| Formula | Symmetry | Case | Functional | Remark | Result | measured |
|---|---|---|---|---|---|---|
| hexagonal La2VMoN4 | #187 | (0001) biaxial strain, ε = +3% | DFT (PBEsol) | - | lattice strain perpendicular to the (0001) planes -2.536 % | - |
| rock-salt LiCl | Fm-3m | at 3 GPa | CHGNet 0.3.0+D3(BJ) (machine-learned potential) | - | volume per atom 15.0 A^3/atom | LiCl (Fm-3m) at ambient pressure: volume 17.00 Å³/atom (diffraction) |
| orthorhombic ThGa | #62 | - | DFT (PBEsol) | - | formation enthalpy -0.54 eV per atom | - |
| tetragonal Cs2LiAsBr6 | #123 | - | DFT (PBEsol) | - | ρ_calc 4.367 g/cm3; mean distance to the closest neighbouring atom 2.811 Å; lattice constant a 5.300 Å; length of lattice vector c 11.20 Å; average distance from the As site to its 6 nearest neighbors 2.625 Å | - |
| rhombohedral InBAsSb | #160 | - | r²SCAN+D3(BJ) | doubtful: it includes the strain energy of another functional's geometry | formation enthalpy 0.13 eV per atom | - |
| rhombohedral SnSi5C6 | #146 | (0001) biaxial strain, ε = -1.6% | GFN1-xTB (tight binding) | - | hole effective mass mh* harmonically averaged over directions 1.032 m_0; strain energy per atom 8.730 meV/atom; average of the two in-plane principal stresses (tension taken as positive) -7.753 GPa | - |
| SrCN2 | R-3m | on the lattice of CaCN2 | DFT (PBE) | - | hole effective mass mh* harmonically averaged over directions 0.766 m_0 | - |
| orthorhombic CsNi2F5 | #74 | - | PBE+U | - | formation enthalpy -2.41 eV per atom | - |
| monoclinic ordered WS0.75Se1.25 | #8 | (100) biaxial strain, ε = +1.5% | PBE+D3(BJ) | doubtful | electron effective mass 0.52 m_0 | - |
| Zr4TaC5 | I4/mmm | - | MACE-MPA-0 (machine-learned potential) | - | formation enthalpy -0.84 eV per atom | - |
| orthorhombic NbZrO4 | #31 | - | DFT (r2SCAN) | - | volume per atom 12.4 A^3/atom | - |
| orthorhombic Pb2SnTiO6 | #38 | (001) biaxial strain, ε = +1% | WC | - | calculated lowest direct bandgap 2.025 eV | - |
| CuAsH4 | Cmmm | - | MACE-MPA-0 (machine-learned potential) | doubtful: it includes the strain energy of another functional's geometry | formation enthalpy 0.41 eV per atom | - |
| O3-NaRhO2 | - | ε_biax = +1.5% in the (0001) plane, all other strains zero | DFT (PBEsol) | without LO-TO splitting | highest-frequency Γ mode without LO–TO splitting 496 cm-1 | - |
| orthorhombic Ag2FBr | #38 | under 8 GPa pressure | DFT (PBEsol) | - | lattice constant a 3.843 Å; lattice parameter b 3.636 Å; length of lattice vector c 9.370 Å; ρ_calc 7.981 g/cm3; mean distance to the closest neighbouring atom 2.438 Å | - |
| CsRbI2 | P-3m1 | - | DFT (PBE) | without LO-TO splitting | highest-frequency Γ mode without LO–TO splitting 76 cm-1 | - |
| rhombohedral ordered In0.5Ga0.5P0.5As0.5 | #160 | - | DFT (PBEsol) | - | formation enthalpy -0.26 eV per atom | - |
| monoclinic Zr4Nb2N3 | #12 | - | DFT (PBE) | - | DOS within ~0.2 eV of EF 0.690 states/eV per atom | - |
| trigonal ordered AgCl0.25I0.75 | #156 | +4.5% shear, axes [1-100] and [0001] | GFN1-xTB (tight binding) | - | calculated energy band gap 1.58 eV | - |
| orthorhombic Sr2Ca2As2O | #44 | - | DFT (r2SCAN) | - | volume per atom 25.1 A^3/atom | - |
| cubic perovskite SrZrO3 | - | ε_biax = +3% in the (111) plane, all other strains zero | DFT (PBE) | - | mean distance to the closest neighbouring atom 2.294 Å; minimum first-shell distance around Sr 2.975 Å; longest Sr bond length in the first coordination shell 3.033 Å | - |
| monoclinic Ba2Mg2CoF10 | #12 | - | PBE+U | - | lattice constant a 18.71 Å; lattice parameter b 6.010 Å; length of lattice vector c 7.969 Å; β angle of the conventional unit cell 111.4 deg | - |
| MgZnHfSe4 | C2/m | - | DFT (PBE) | - | average distance from the Hf site to its 6 nearest neighbors 2.705 Å | - |
| RuIr3O8 | R-3 | -1.6% biaxial strain in the (0001) plane | AM05 | - | volume per atom 9.4 A^3/atom | - |